compound	space group	system	experiment	theory	remark	calculated minimum direct energy gap [eV]
monoclinic Sn3Se4	No. 12	(001) slab, 6.2 Å slab	-	vdW-DF2	-	0.812
tetragonal Ga2Te5	No. 87	(101) slab, 15.4 Å slab	Ga2Te5 (I4/m): smallest direct gap = 1.36 eV (film, optical absorption corrected for scattering)	rSCAN	-	1.298
ilmenite-type CaSnO3	-	(10-11) slab, 13.6 Å slab	-	hybrid DFT (HSE06)	-	3.808
2H-YCuO2	P63/mmc	-	-	HISS	-	4.665
tetragonal Cs5AgBr4	No. 139	-	-	hybrid DFT (HSE06)	-	1.988
Ba2Ag2S2Se	C2/m	(001) surface, 5.9 Å film	-	HLE16	-	2.866
LiZnCl3	Cmc21	-	-	rVV10	-	3.919
monoclinic Sn2PtS6	No. 12	2D form, 1 monolayer	-	HSE06@PBE	-	2.792
HgZn2SSe2	Cm	-	-	r2SCAN+D4+SOC	-	0.828
CaZnPH	R-3m	-	-	hybrid DFT (HSE06)	-	3.050
orthorhombic BaYAgSe3	No. 63	-	-	vdW-DF3-opt2	-	1.602
KP	P212121	(100) surface, 12.0 Å film	-	hybrid DFT (HSE06)	doubtful: the gap is so narrow that the bands may be crossed or inverted	0.125
hexagonal ordered ScP0.5As0.5	No. 194	(11-20) slab, 7.5 Å slab	-	hybrid DFT (HSE06)	-	0.901
InAlAsSb	Pmn21	(100) surface, 15.1 Å film	-	hybrid DFT (HSE06)	-	1.623
Cs2PtF6	P-3m1	(11-20) surface, 9.3 Å film	-	hybrid DFT (HSE06)	-	4.449
orthorhombic KCaClBr2	No. 63	-	-	DFT (PBEsol)	-	4.616